Calculated properties

GaNbZrC in P63mc, #186; DFT-HSE06; E_f -0.79 eV/atom
Mo5Nb3 in C2, #5; DFT-HSE06; E_f -0.12 eV/atom
Al4BAs5 in R3m, #160; DFT-r2SCAN; E_f -0.39 eV/atom
KIrS2 in R3m; DFT-PBEsol; E_f -0.76 eV/atom
Mn2PbO6 in P-31m, #162; DFT-r2SCAN (remark: not the ground state); E_f -1.70 eV/atom
Ti3Ta2Zn in Cmmm; rSCAN (remark: doubtful: it includes the strain energy of another functional's geometry); E_f 0.00 eV/atom
Ga3In2P3Se3 in Pmm2, #25; DFT-HSE06 (remark: doubtful: it includes the strain energy of another functional's geometry); E_f -0.55 eV/atom
V3NbC4 in Pmm2, #25; DFT-r2SCAN; E_f -0.06 eV/atom
Sc2Ge in P-3m1; MACE-MPA-0 (machine-learned potential) (remark: doubtful: it includes the strain energy of another functional's geometry); E_f -0.26 eV/atom
NiMoTiHf in P4mm, #99; TM; E_f -0.24 eV/atom
AlWTa in Fmm2, #42; DFT-r2SCAN; E_f -0.11 eV/atom
GaInPSb in Pmm2, #25; revTPSS (remark: doubtful: it includes the strain energy of another functional's geometry); E_f -0.09 eV/atom
Zn5S2SeTe2 in R3m, #160; DFT (LDA) (remark: doubtful: it includes the strain energy of another functional's geometry); E_f -0.56 eV/atom
CoMnZrGe in F-43m, #216; DFT-HSE06; E_f 0.07 eV/atom
InYCO in R-3m, #166; DFT-r2SCAN; E_f -1.36 eV/atom
InHf4B2P in P-6m2, #187; MACE-MPA-0 (machine-learned potential); E_f -0.70 eV/atom
NbZrCO in P4/mmm, #123; DFT-HSE06 (remark: doubtful: it includes the strain energy of another functional's geometry); E_f -1.48 eV/atom
CdLiAgO2 in C2/m, #12; DFT-r2SCAN; E_f -1.01 eV/atom
LuYH4 in P4/mmm, #123, 1/1 superlattice; DFT-PBEsol; E_f -0.77 eV/atom
Cu3Pt in Cmmm, #65; DFT (LDA); E_f -0.11 eV/atom; vs lab value: Cu3Pt (Pm-3m): formation enthalpy -43.19 kJ/mol (powder, direct synthesis calorimetry)
NiRhMg4 in I422, #97; PET-OMat-S (machine-learned potential); E_f -0.28 eV/atom
LuP2O4Cl in P4/mmm, #123; DFT-PBEsol; E_f -1.71 eV/atom
Zn2CaPBr3 in Pm, #6; WC; E_f -1.04 eV/atom
Ba2CoI6 in C2/m, #12; DFT-PBEsol (remark: doubtful: it includes the strain energy of another functional's geometry); E_f -1.33 eV/atom
stannite ZnCu2GeSe4; vdW-DF-cx (remark: doubtful: it includes the strain energy of another functional's geometry); E_f -0.24 eV/atom
AuSn2In in I-4m2; optB88-vdW; E_f 0.01 eV/atom
Ti2AlC in R-3m; DFT-HSE06 (remark: doubtful: it includes the strain energy of another functional's geometry); E_f -0.80 eV/atom
Ti6Al2As in P-62m; DFT-PBEsol; E_f -0.49 eV/atom
Ca2Sc6O in Fm-3m; DFT-PBEsol; E_f -0.45 eV/atom
AlTiC2 in P4/mmm, #123; PET-OMAD-S (machine-learned potential); E_f -0.12 eV/atom
Ti4C2PS in P-6m2, #187; DFT-HSE06 (remark: doubtful: it includes the strain energy of another functional's geometry); E_f -1.29 eV/atom
Pb3GeSn2 in P3m1; DFT-HSE06; E_f 0.19 eV/atom